Q: What does PET-OMat-S (machine-learned potential) give for Ta3NiC4 in Immm?
A: The lowest optical-branch frequency at the BZ center (negative for an imaginary mode) is 93.39 cm⁻¹.

Task: estimate the PBE+D3(BJ) result for NbS₄Sb in P-6m2, no. 187 ((0001) biaxial strain, ε = +2%).
Answer: average volume per atom 21 Å^3/atom

Task: estimate the r2SCANh result for Li2Co3NbO8 in R-3m (-3% uniaxial strain along [1-100]).
Answer: calculated E_g 2.8 eV

Task: estimate the rev-vdW-DF2 result for CuO₂Pb in P4/nmm, no. 129 ((001) biaxial strain, ε = +0.8%).
Answer: (001) out-of-plane strain -0.709 %

Q: What does r2SCAN give for Ge4Te3Se in R3m?
A: The incompressibility is 32 GPa.

Task: estimate the PBE0@PBE result for Y2InGaO6 in P-6m2 (+2% biaxial strain in the (0001) plane, other dimensions held).
Answer: calculated E_g 4.5 eV

Task: estimate the revPBE result for B₅InN₆ in Amm2, no. 38 (remark: doubtful).
Answer: conduction-band effective mass 1.11 m₀

Task: estimate the rev-vdW-DF2 result for Mo₂SeTe₇W₂ in P3m1, no. 156 (strained +3.6% in shear between [1-100] and [0001]).
Answer: strain-induced change in total energy 1.853 meV/atom and shear stress 0.499 GPa

Task: estimate the MACE-MPA-0 (machine-learned potential) result for Li₂O₂Pb in C2/c, no. 15.
Answer: formation energy per atom -1.5 eV atom⁻¹

Q: What does PBE give for GaAlAsSb in P3m1 (-0.8% biaxial strain in the (0001) plane)?
A: The strain-induced change in total energy is 1.482 meV/atom and the average in-plane stress (tensile positive) is -1.077 GPa.

Task: estimate the rVV10 result for molybdomenite (O₃PbSe) ((001) biaxial strain, ε = -1.6%).
Answer: average volume per atom 16 Å^3/atom
In experiments on unstrained O3PbSe (P21/m), the volume is 16.00 Å³/atom (diffraction).

Task: estimate the PET-OMat-S (machine-learned potential) result for InB3N2As2 in R3m (at 16 GPa).
Answer: average volume per atom 11 Å^3/atom